Cd1 Ge2 Na2 S6 (space group No. 9) by PBEsol → energy of formation -0.69 eV/atom
Tb3Fe5O12 (space group Ia-3d) by BLYP → energy of formation -2.31 eV/atom
ulexite (NaCaB5O6(OH)6·5H2O) by r²SCAN → energy of formation -1.73 eV/atom
beta-Bi2Mo2O9 by revTPSS → energy of formation -1.69 eV/atom
Gd1 Ni1 (space group No. 63) by PBE → energy of formation -0.41 eV/atom; vs measured: formation enthalpy = -60 kJ/mol (298 K, high temperature calorimetry)
K2Hg(CN)4 (space group Fd-3m) by r²SCAN → energy of formation -0.01 eV/atom; vs measured: formation enthalpy = -32.2 kJ/mol
Fe4O5 (space group Cmcm) by vdW-DF2 → energy of formation -1.38 eV/atom
CdP4 (space group P21/c) by r²SCAN0 → energy of formation -0.16 eV/atom
B2 NiGa by r²SCANh → energy of formation -0.40 eV/atom; vs measured: formation enthalpy = -91 kJ/mol, or -0.47 eV/atom (B2)
ZnAs2 (space group P21/c) by PBEsol → energy of formation -0.11 eV/atom; vs measured: formation enthalpy = -41.8 kJ/mol (single crystal, 298.15 K)
K2Si2O5 (space group Cc) by LAK → energy of formation -2.74 eV/atom; vs measured: formation enthalpy = -2508.7 kJ/mol (monoclinic, 298 K)
Ca1 N2 Zn2 (space group No. 164) by HSE06 → energy of formation -0.40 eV/atom
AlB2-type vanadium diboride (space group No. 191) by LAK → energy of formation -0.74 eV/atom; vs measured: formation enthalpy = -203.9 kJ/mol, or -0.7044 eV/atom (hexagonal)
TbVO4 (terbium vanadate) (space group No. 141) by rVV10 → energy of formation -3.23 eV/atom
B2 ruthenium aluminide (space group No. 221) by r²SCAN+D3 → energy of formation -0.73 eV/atom; vs measured: formation enthalpy = -124.1 kJ/mol (powder, direct synthesis calorimetry)
GaCl3 (gallium trichloride) (space group No. 12) by PBEsol → energy of formation -1.14 eV/atom; vs measured: formation enthalpy = -525 kJ/mol (298 K, thermochemical tables)
Ag2 K1 P1 S4 (space group No. 121) by PBE0 → energy of formation -0.59 eV/atom
C15 ZrZn2 (space group No. 227) by HSEsol → energy of formation -0.34 eV/atom; vs measured: formation enthalpy = -148 kJ/mol (298 K)
hexagonal sodium antimonide (space group No. 194) by LDA → energy of formation -0.46 eV/atom; vs measured: formation enthalpy = -200 kJ/mol (298 K, thermochemical tables)
cubic sodium sulphide by SCAN → energy of formation -1.29 eV/atom; vs measured: formation enthalpy = -364.8 kJ/mol, or -1.26 eV/atom (298 K)
CsCl-type cesium auride (space group No. 221) by LDA → energy of formation -0.19 eV/atom
scheelite-type sodium periodate by PBE+D3 → energy of formation -0.68 eV/atom; vs measured: formation enthalpy = -429.3 kJ/mol (298.15 K)
tetragonal tungsten disilicide (space group No. 139) by r²SCAN, corrected for spin-orbit coupling → energy of formation -0.29 eV/atom; vs measured: formation enthalpy = -91.8 kJ/mol
Cl2 Nb1 S2 (space group No. 12) by MS2 → energy of formation -1.14 eV/atom
L21 Ni2TiIn by LAK → energy of formation -0.28 eV/atom; vs measured: formation enthalpy = -114 kJ/mol (298 K, direct reaction calorimetry)
ZrW2O8 (space group P213) by vdW-DF2 → energy of formation -2.85 eV/atom
alpha-Mg3Bi2 (space group P-3m1) by LDA → energy of formation -0.27 eV/atom; vs measured: formation enthalpy = -36.5 kcal/mol
inverse Heusler Fe2CoSi by rVV10 → energy of formation -0.31 eV/atom
PtCu3 (space group Pm-3m) by r²SCAN → energy of formation -0.16 eV/atom; vs measured: formation enthalpy = -43.19 kJ/mol (powder, direct synthesis calorimetry)
NiSO4·H2O (space group No. 15) by r²SCAN → energy of formation -1.33 eV/atom
Al1 Re2 (space group No. 139) by r²SCAN+D4 → energy of formation -0.31 eV/atom
orthorhombic BaI2 (space group Pnma) by optB88-vdW → energy of formation -1.92 eV/atom; vs measured: formation enthalpy = -605 kJ/mol (298 K)